Simulation summary

Task: estimate the r²SCAN result for Th10Pt8Sn5 (I4/mcm).
Answer: bulk modulus 102 GPa

Q: What does r²SCAN give for cubic Al2 Co1 Os1 (Fm-3m, No. 225)?
A: The spin polarisation of the current, negative for the minority spin is 0.00 %, the lowest plasma frequency of any direction is 5.33 eV, the highest plasma frequency of any direction is 5.33 eV, the resistivity times mean free path is 12.7 10⁻¹⁶ Ω m², the resistivity times mean free path, along the best axis is 12.7 10⁻¹⁶ Ω m² and the resistivity times mean free path, along the worst axis is 12.7 10⁻¹⁶ Ω m².

Task: estimate the r²SCAN result for cubic Al1 Ca1 O6 Sr1 Ta1 (F-43m, No. 216).
Answer: net magnetic moment 0.00 μB/atom

Q: What does r²SCAN give for the (11-1) facet of monoclinic N3 Pr2 Ti1 (C2/c, No. 15)?
A: The work function is 2.81 eV.

Task: estimate the r²SCAN result for NbPd3 (Pmmn).
Answer: calculated band gap 0.00 eV

Task: estimate the r²SCAN result for the (010) facet of monoclinic Ba24 I29 Li1 Sb6 (Cm, No. 8).
Answer: surface energy 0.31 J/m2

Task: estimate the HSE result for orthorhombic O4 Se1 Ti1 (Pnma, No. 62).
Answer: calculated least direct gap 4.11 eV

Task: estimate the r2SCAN+rVV10 result for wurtzite-derived Mg2SbN3.
Answer: shear modulus 64 GPa and Young's modulus 164 GPa

Task: estimate the r²SCAN result for cubic Dy2 O7 Pd2 (Fd-3m, No. 227).
Answer: density 8.30 g/cm³ and energy above competing phases -110 meV/atom

Task: estimate the r²SCAN result for MgHf4Nb6Sn4C8 (R-3m).
Answer: volume 14.8 Å³/atom

Task: estimate the HSE result for AlW3Te6 (Imm2).
Answer: calculated band gap 1.25 eV

Task: estimate the r2SCAN+rVV10 result for the (121) facet of orthorhombic B1 N2 Sb1 Sr3 (Pnma, No. 62) (remark: perhaps lowered by a distortion).
Answer: surface energy 0.69 J/m2

In experiments on B7 Mg1 (MgAlB14 type, Imma), the density is 2.59 g/cm³ (powder).
Task: estimate the r2SCAN+rVV10 result for orthorhombic B7 Mg1 (Cmmm, No. 65).
Answer: density 2.47 g/cm³, energy above competing phases 180 meV/atom and cohesive energy 5.72 eV/atom

Task: estimate the HSE result for Zn2AlSiPSe4 (I-4).
Answer: calculated least direct gap 2.52 eV and calculated band gap with spin-orbit coupling 2.44 eV

Experiment gives Mg2P2O7 (C2/m) a volume of 10.69 Å³/atom (diffraction).
Q: What does r2SCAN+U give for beta-Mg2P2O7 (C2/m) (no spin)?
A: The volume is 10.7 Å³/atom.

Task: estimate the r2SCAN+rVV10 result for orthorhombic Gd1 I1 S1 (Pmmn, No. 59).
Answer: largest atomic moment 6.97 μB, magnetisation 0.00 T and lead of parallel spins over the best other order -3 meV per magnetic atom